{"compound": "TlAlSe2", "space_group": "I-4m2", "method": "HSE06+D3", "E_f [eV atom⁻¹]": -0.79}
{"compound": "20 µm of 2H-AlGaN2, doped to 4e15 cm⁻³", "method": "PBEsol", "formation energy relative to the binaries [meV per atom]": 7.9}
{"compound": "(201) DyRhSi surface", "space_group": "Pnma", "method": "r2SCAN", "work function φ [eV]": 3.63}
{"compound": "LiCuO2", "space_group": "C2/m", "method": "r2SCAN", "volume [A^3/atom]": 9.3}
{"compound": "(10-11) BaCu2 surface", "space_group": "P6/mmm", "method": "PBE", "work function φ [eV]": 2.72}
{"compound": "K2Zr11NbTe8", "space_group": "Cmmm", "method": "r2SCAN", "E_f [eV atom⁻¹]": -0.85}
{"compound": "NbRh2", "space_group": "Pnma", "method": "PBE", "E_f [eV atom⁻¹]": -0.49}
{"compound": "SrYS2", "space_group": "R-3m", "method": "r2SCAN", "magnetic moment per atom [μ_B/atom]": 0.00}
{"compound": "Ba4Bi3", "space_group": "I-43d", "method": "PBE", "ρ_calc [g/cm³]": 6.37, "energy above the lowest-energy combination of other phases [meV per atom]": 15, "cohesive energy (E_coh) [eV atom⁻¹]": 3.10, "N(EF) [per eV per atom]": 1.09}
{"compound": "(11-2) LaP2 surface", "space_group": "P21/c", "method": "r2SCAN+rVV10", "surface formation energy [J m⁻²]": 0.92}
{"compound": "CdCl2-type CdBr2", "space_group": "R-3m", "method": "r2SCAN", "optical dielectric constant calculated with r2SCAN": 3.82}
{"compound": "NaRu2P2", "space_group": "I4/mmm", "method": "r2SCAN+rVV10", "volume [A^3/atom]": 15.3}
{"compound": "NbS2Cl2", "space_group": "P-1", "method": "r2SCAN+rVV10", "volume [A^3/atom]": 22.0, "expt.": "NbS2Cl2 (C2/m): volume = 21.75 Å³/atom (diffraction)"}
{"compound": "SnS:Tl ([Tl] = 10^16.3 cm⁻³, growth temperature 400 °C, anion share 1)", "method": "HSE (33% exact exchange) defect energies in mass action", "log10 of the hole concentration in cm⁻³": 18.69, "decimal logarithm of the compensation charge density in cm⁻³": 12.04, "supersaturation (μ − μ_sat) [eV]": -0.511}
{"compound": "KGeBr3", "space_group": "R3c", "method": "HSE06", "calculated band gap [eV]": 2.33}
{"compound": "threefold-coordinated oxygen vacancy adjacent to Ti and Sc in HfO2 at Δμ(O) = −2.6 eV", "method": "r2SCAN (Freysoldt)", "remark": "Fermi level 2 eV below the conduction edge", "defect formation energy [eV]": 2.05}